Within r²SCAN, Al<sub>14</sub>Mg<sub>3</sub>O<sub>24</sub> [Cm, #8] is found to have a formation energy from the elements of -3.3 eV per atom.
K2BaCuGaSi3 [Pmn21] was studied in r2SCANh, where its calculated E<sub>g</sub>^dir equals 0.86 eV, its calculated E<sub>g</sub> (with SOC) equals 0.83 eV, its crystallographic density D<sub>x</sub> equals 3.17 g/cm^3 and its energy relative to the most stable decomposition products equals 56 meV atom⁻¹.
Hf<sub>2</sub>HgS<sub>4</sub> [P-3m1, #164] was studied in r²SCAN, where its compression modulus equals 24 GPa.
Within r²SCAN, Ta2CN [P4/mmm] is found to have a formation energy from the elements of -0.8 eV per atom.
MgAl2O4 spinel [Fd-3m] was studied in HSE06 (remark: without LO-TO splitting), where its maximum zone-center phonon frequency (no LO-TO splitting) equals 774 cm⁻¹. As measured, it has a highest zone-centre phonon of 768 cm⁻¹ (cubic spinel, single crystal, confocal Raman).
Within HSEsol, Cs20As4PoS15F8 [Cm] is found to have a cell volume per atom of 36 Å³/atom.
a (001)-oriented B<sub>2</sub>Fe<sub>5</sub>Zn surface [I4/mcm, #140] was studied in r²SCAN, where its E<sub>vac</sub> − E<sub>F</sub> equals 4.3 eV.
BiCs<sub>3</sub>O<sub>3</sub> [P2<sub>1</sub>3, #198] was studied in r²SCAN, where its crystallographic density D<sub>x</sub> equals 5.48 g/cm^3, its energy relative to the most stable decomposition products equals -103 meV atom⁻¹ and its crystal binding energy relative to isolated atoms equals 3.32 eV per atom.
a (100)-oriented LaO<sub>6</sub>SrTaZn surface [P2<sub>1</sub>, #4] was studied in r²SCAN, where its ionization potential (IP) equals 6.0 eV.
Within r²SCAN, CaYNi4Si4 [P4mm] is found to have a magnetization M of 0.0 μB per atom.
a (10-1)-oriented Ge<sub>4</sub>Lu<sub>7</sub>O<sub>20</sub>Tl surface [Pc, #7] was studied in r²SCAN, where its surface formation energy equals 1.0 J m-2.
Li<sub>2</sub>Mg(CO<sub>3</sub>)<sub>2</sub>·2H<sub>2</sub>O [P2<sub>1</sub>/c, #14] was studied in r2SCAN+rVV10, where its crystallographic density D<sub>x</sub> equals 2.19 g/cm^3, its energy relative to the most stable decomposition products equals 22 meV atom⁻¹ and its crystal binding energy relative to isolated atoms equals 4.84 eV per atom.
AuMgMnTe<sub>6</sub> [Pca2<sub>1</sub>, #29] was studied in r²SCAN, where its crystallographic density D<sub>x</sub> equals 6.75 g/cm^3, its crystal binding energy relative to isolated atoms equals 2.78 eV per atom and its DOS at the Fermi level equals 0.33 per eV per atom.
NbPrRu<sub>2</sub> [P4/mmm, #123] was studied in r²SCAN, where its compression modulus equals 153 GPa.
Within HSE06, K<sub>2</sub>LaNO<sub>11</sub>Th<sub>5</sub> [P2<sub>1</sub>/m, #11] is found to have a calculated energy gap of 3.9 eV.
The (211) surface of Zn4O(BO3)2 [F4132] was studied in r²SCAN, where its ionization potential (IP) equals 6.5 eV.
Within r2SCAN+rVV10, ZnTcO3F3 [R3] is found to have a compression modulus of 40 GPa.
a (103)-oriented Be<sub>3</sub>CdHg<sub>2</sub>Te<sub>8</sub>Zn<sub>2</sub> surface [P-4, #81] was studied in r2SCAN+rVV10, where its surface formation energy equals 0.5 J m-2.
Within r²SCAN, pyrite-type IrSe<sub>2</sub> is found to have a shear modulus of elasticity of 68 GPa and a modulus of elasticity of 177 GPa.
monoclinic InS<sub>2</sub>Tl was studied in HSE06, where its calculated energy gap equals 2.1 eV. Experiment gives it a band gap of 2.2 eV (indirect).
Within r²SCAN, H in an interstitial position in Ni<sub>6</sub>Sn<sub>5</sub> [C2/c, #15] is found to have a single-atom hydrogen binding energy in the host of -0.34 eV, a volume occupied by a single inserted H atom of 3.8 Å³ and a Δμ<sub>tot</sub> of the cell upon incorporation of a single H atom of 0.00 Bohr magnetons.
Cu<sub>16</sub>O<sub>32</sub>Y<sub>7</sub>Zn [P1, #1] was studied in HSE06, where its cell volume per atom equals 11 Å³/atom.
Cu<sub>3</sub>Mn<sub>2</sub>O<sub>4</sub>S<sub>3</sub>Sr<sub>3</sub> [P2, #3] was studied in r²SCAN, where its cell volume per atom equals 16 Å³/atom.
Within r2SCAN+rVV10, AgCs<sub>3</sub>Sn<sub>4</sub> [P-4m2, #115] is found to have a shear modulus of elasticity of 9 GPa and a modulus of elasticity of 22 GPa.